crystal, symmetry, system, method, remark, volume [Å³ per atom], lab value
Th2P2SeS, "P2_1/m, no. 11", P = 3 GPa, DFT (PBEsol), -, 21, -
Ge2N2O, "Cmc2_1, no. 36", +2% (100) biaxial strain, DFT-LDA, -, 14, unstrained Ge2N2O (Cmc21): volume = 13.68 Å³/atom (diffraction)
Eu4OI6, P63mc, -, PBE+U, -, 36, "volume = 34.07 Å³/atom (293 K, diffraction)"
Mo2SSe2Te, "Pm, no. 6", -, r²SCAN+D3(BJ), -, 21, -
YNi2B2C, I4/mmm, +2% biaxial strain in the (001) plane, vdW-DF-cx, -, 11, -
Y2Re4SiGeC2, "Amm2, no. 38", +0.8% (001) biaxial strain, DFT (PBE), -, 16, -
NbTi5C2N2, "C2, no. 5", -, vdW-DF2, -, 13, -
TiMoN2, P-3m1, +2% uniaxial strain along [1-100], DFT (PBE), -, 10, -
Mo2S2SeTe, "P3m1, no. 156", -, r²SCAN+D3(BJ), -, 20, -
CdGeO2, P4mm, at 1 GPa, rev-vdW-DF2, doubtful: it relaxed to a cell whose proportions differ from the given one's by over 8%, 14, -
B2 ScRu, Pm-3m, -1.5% uniaxial strain along [110], DFT (PBEsol), -, 16, unstrained ScRu (Pm-3m): volume = 16.43 Å³/atom (diffraction)
face-centered cubic Pt, -, -, DFT (PBE), -, 16, volume = 15.09 Å³/atom (diffraction)
BaIn4Sn3, "P4/mmm, no. 123", -, DFT (PBE), -, 32, -
Hf2Ti3CN4, R-3m, -, DFT (PBEsol), -, 10, -
Ga3P2As, "P3m1, no. 156", -, DFT (PBE), -, 22, -
NaCuO, "I4/mmm, no. 139", -3% (100) biaxial strain, SevenNet-l3i5 (machine-learned potential), -, 15, unstrained NaCuO (I4/mmm): volume = 15.27 Å³/atom (diffraction)
zinc blende AlSb, -, -, DFT-LDA, -, 28, volume = 28.86 Å³/atom (diffraction)
W6Ag, "Fmmm, no. 69", -, DFT (PBEsol), -, 16, -
GeCO4, "C2, no. 5", P = 7.5 GPa, DFT (PBEsol), -, 11, -
stannite Cu2ZnGeSe4, -, P = 4 GPa, PET-OMat-S (machine-learned potential), -, 21, Cu2ZnGeSe4 (I-42m) at ambient pressure: volume = 21.73 Å³/atom (diffraction)
In6AlSb7, "R3, no. 146", -1.2% (0001) biaxial strain, PET-OMat-S (machine-learned potential), -, 35, -
ordered CdSe0.375Te0.625, "Pm, no. 6", -, DFT-LDA, -, 31, -
MgInAlO4, "Imma, no. 74", -2.25% (001) biaxial strain, MACE-MPA-0 (machine-learned potential), -, 11, -
Ge2As2Te5, "P-3m1, no. 164", uniaxial strain ε = +0.75% along [11-20], rev-vdW-DF2, -, 28, -
Ge2HfZrO6, "R3m, no. 160", -, DFT (PBEsol), -, 14, -
RhAuCd4, I422, -, DFT (PBEsol), -, 20, -
hexagonal LaCl3, -, +3.6% (0001) biaxial strain, DFT (PBE), -, 28, -
In2Al2As3Bi, "Pm, no. 6", -, DFT (PBEsol), -, 28, -
ZrN, P63/mmc, -4.5% biaxial strain in the (0001) plane, DFT (PBEsol), -, 11, unstrained ZrN (Fm-3m): volume = 11.99 Å³/atom (diffraction)
Ba2TiSnO6, "Pmm2, no. 25", -2.4% (100) biaxial strain, MACE-MPA-0 (machine-learned potential), -, 14, -
SnO2, "C222_1, no. 20", -, DFT (PBE), -, 23, SnO2 (P42/mnm): volume = 11.92 Å³/atom (diffraction)
CsRbPtCl6, "F-43m, no. 216", P = 6 GPa, DFT (PBE), -, 24, -